DFT results

Calculations on a La-for-Ba substitution (5-fold site) in Ba5Al5Pb in P-6m2, #187 (site fraction 1/15) with DFT (PBE) yield a DOS within ~0.4 eV of E_F of 0.458 states/eV per atom.
With PET-OMat-S (machine-learned potential), we obtain for a vanadium-for-Mo substitution in TaMoS4 in P-6m2, #187 (site fraction 1/4) (remark: doubtful: it includes the strain energy of another functional's geometry) a substitution energy E_sub of -0.1 eV.
Calculations on the (11-20) surface of Si2CGe in R3m (8.4 Å film) with DFT (PBEsol) yield an average nearest-neighbor distance ⟨d_NN⟩ of 2.018 Å, a z_max − z_min of the slab's atomic positions of 8.270 Å and a minimum atomic pair distance r_min of 1.831 Å.
With rev-vdW-DF2, we obtain for an atomically thin sheet of TlInAl2Br8 in P-1, #2 (1 layer thick) an E_vac − E_CBM of 3.9 eV.
With DFT (PBEsol), we obtain for fergusonite YNbO4 a volume of 12 Å3/atom. In experiments on it, the volume is 12.22 Å³/atom (diffraction).
With rev-vdW-DF2, we obtain for an atomically thin sheet of MoTe2 in P21/m, #11 (2 layers thick) a work function φ of 4.7 eV. In experiments on MoTe2 (1T' (monoclinic), P21/m), the work function is 4.5 eV (film, UPS).
With DFT (LDA), we obtain for Li9Al4 in P-1, #2 a DOS within ~0.4 eV of E_F of 0.265 states/eV per atom.
Calculations on the ScInN2 (110) surface in P4/mmm, #123 (film 6.8 angstroms in thickness) with DFT (LDA) (remark: doubtful: it includes the strain energy of another functional's geometry) yield a surface energy γ of 1.2 J m-2.